Calculated properties

With GLLB-SC, we obtain for BaTeF6 (space group Fdd2) (-1% uniaxial deformation along [010]) a calculated band gap of 8.2 eV.
With HSE, we obtain for AlGaN2 (space group P3m1) a calculated band gap of 4.0 eV.
Calculations on cubic RbPbI3 with GW (G0W0 from PBE) yield a calculated band gap of 2.0 eV.
With GGA-PBE, we obtain for Zr3Si3N8 (space group R3) (+0.8% uniaxial deformation along [0001]) a calculated band gap of 2.4 eV.
Calculations on NaLiTaNbO6 (space group C2) (-2% isotropic strain within the (100) plane) with GGA-PBE yield a calculated band gap of 3.9 eV.
Calculations on LiCuTi4S8 (space group F-43m) (uniaxial strain ∥ [111]: +2%, transverse dimensions constant) with GGA-PBEsol yield a calculated band gap of 0.0 eV.
With HSE06@PBE, we obtain for Al2GeSiO7 (space group Cm) a calculated band gap of 5.6 eV.
With HSE, we obtain for HfZr2TiO8 (space group I-42m) (ε_biax = -3% in the (110) plane, all other strains zero) a calculated band gap of 5.1 eV.
Calculations on InGaB2N4 (space group P-42m) with GW (G0W0 from PBE) yield a calculated band gap of 2.7 eV.
With GGA-PBE, we obtain for epsilon-InSe (space group P-6m2) a calculated band gap of 0.3 eV. As measured, it has a band gap of 1.31 eV (4 K, near-band-edge photoluminescence peak).
With HSE06@PBE, we obtain for cubic perovskite CsCdF3 (space group Pm-3m) (+1% isotropic strain within the (001) plane) a calculated band gap of 5.3 eV.
Calculations on PtAgCuAl (space group Pmmm) (+1.6% uniaxial strain along [010]) with r²SCAN yield a calculated band gap of 0.0 eV.
With PW91, we obtain for a 2D sheet of In2SeS a calculated band gap of 1.5 eV.
Calculations on normal spinel MgGa2O4 (+2% isotropic strain within the (001) plane) with GGA-PBE yield a calculated band gap of 2.9 eV.
Calculations on Cs2Sn4Cl5Br5 (space group Cm) (+1.2% uniaxial deformation along [100]) with HSE06@PBE yield a calculated band gap of 3.8 eV.
Calculations on NiAs-type CrTe (+2% uniaxial deformation along [11-20]) with r²SCAN yield a calculated band gap of 0.0 eV. Measurements on unstrained CrTe (B8_1 (NiAs type), P63/mmc) find a band gap of 0 eV (metallic, no gap).
With GGA-PBE, we obtain for PbCdTe2 (space group P4/mmm) a calculated band gap of 0.0 eV.
Calculations on a 2D sheet of SnO (strained +1.6% along both in-plane axes) with GGA-PBE yield a calculated band gap of 2.5 eV.
With GGA-PBE, we obtain for V (space group Im-3m) (at 2.5 GPa) a calculated band gap of 0.0 eV. When V (Im-3m) at ambient pressure is measured, the band gap is 0 eV (a metal, no gap).
Calculations on ScGaN2 (space group R-3m) with HSE03 yield a calculated band gap of 2.5 eV.
Calculations on GeSn5N8 (space group Pm) (applied [001]–[010] shear of +4.5%) with HSE06@PBE yield a calculated band gap of 1.2 eV.
With GGA-PBEsol, we obtain for Ta2O5 (space group Pmm2) (+2% isotropic strain within the (001) plane) a calculated band gap of 1.8 eV. Experimentally, unstrained Ta2O5 (phase not stated) has a band gap of 4.2 eV (300 K).
With LDA, we obtain for a 2D sheet of MoS3 (strained +0.5% along both in-plane axes) a calculated band gap of 0.5 eV.
With LDA, we obtain for GeSb2S4 (space group R-3m) a calculated band gap of 0.0 eV.